DFT results

Crystal & Symmetry & System & Method & Remark & Result & experiment \\
\hline
MnCo2Sn & Fm-3m & Pt substituting for Co, 1 in 16 & DFT-r2SCAN & - & lattice parameter along the a axis 5.988 Å; mean dopant–neighbour distance over the 8 closest atoms 2.669 Å; volume change per atom 1.898 % & - \\
SrCaMg4Al4N8 & P1 & - & DFT-HSE06 & - & D_calc 3.391 g/cm3; mean nearest-neighbor separation 1.997 Å; lattice parameter along the a axis 5.982 Å; b-axis lattice constant 5.993 Å; c 6.569 Å; average bond length from Ca to its 6 closest atoms 2.685 Å & - \\
(100)-oriented tetragonal RbNbAsO₅Cl surface & P4/nmm & 10.0 Å film & r²SCAN+D3(BJ)-ATM & - & electron affinity (EA) 4.23 eV & - \\
monoclinic K₃HSe₂O₈ & C2/m & - & OFR2 & - & mean atomic volume 15.1 Å³/atom & K3HSe2O8 (C2/c): volume = 15.53 Å³/atom (diffraction) \\
CoAl11 & P-3m1 & neutral B interstitial, 48-atom cell & MS0 & doubtful: the cells may be in different spin or electronic states, so their differences needn't come from the stated change & near-Fermi-level density of states (DOS, window half-width ≈ 0.4 eV) 0.407 states/eV per atom; spin polarization P close to the Fermi level -9.21 %; largest local magnetic moment (spin contribution) 1.298 μ_B & - \\
(112̄0)-oriented hexagonal CoCu₃ surface & P6̄m2 & 7.5 Å film & DFT-HSE06 & - & calculated bandgap energy 0.00 eV & - \\
rhombohedral CrMoF₆ & R3̄ & neutral V_{Mo}, 32-atom cell & r²SCANh & - & calculated widest DOS gap near the Fermi level E_F 1.147 eV; calculated electronic gap between occupied and empty levels 0.657 eV; total spin moment m_s of the cell 18 μ_B; largest local magnetic moment (spin contribution) 2.915 μ_B & - \\
monoclinic Ba₂ZnAl₂ & C2/m & Au_{Zn}, 1 in 7 & DFT-HSE06 & - & energy of substitution -0.94 eV & - \\
triclinic La₄Pd₂Ag₅ & P1̄ & neutral V_{Ag} (site 3 of 3), 33-atom cell, from the pure elements & DFT-HSE06 & doubtful: it includes the strain energy of another functional's geometry & energy of formation 0.38 eV & - \\
(110)-oriented tetragonal Hf₂PdCu surface & P4/mmm & 4.6 Å film & r²SCAN+SOC & - & near-Fermi-level density of states (DOS, window half-width ≈ 0.2 eV) 1.377 states/eV per atom & - \\
Zr2MoSi2 & P4/mbm & - & r²SCAN+SOC & - & near-Fermi-level density of states (DOS, window half-width ≈ 0.4 eV) 0.367 states/eV per atom & - \\
tetragonal ordered Ba₀.₅Sr₀.₅Ca₂PSb & I4mm & - & DFT-PBEsol & doubtful: two programs disagree under PBEsol & reciprocal of the direction-averaged inverse hole effective mass 1.854 m_e & - \\
rhombohedral ordered Sn₀.₀₆₂₅Ge₀.₀₆₂₅Si₀.₈₇₅ & R3m & neutral V_{Si} (site 9 of 14), 48-atom cell & DFT-r2SCAN & - & mean radial displacement of the defect's first coordination shell (positive outward) -0.552 Å; maximum change in position of a host atom 1.822 Å & - \\
Ta5VMo4 & P4/mmm & (110) surface, 4.5 Å film & WC & doubtful: it includes the strain energy of another functional's geometry & surface energy per unit area 3.02 J/m2 & - \\
tetragonal MgCo₄Ge₆ & I4̄2m & - & DFT-r2SCAN & - & calculated bandgap energy 0.00 eV & - \\
(010)-oriented orthorhombic Hg₂ZnS₃ surface & Cmc2₁ & 7.0 Å film & HSEsol & doubtful: it includes the strain energy of another functional's geometry & surface energy per unit area 0.29 J/m2 & - \\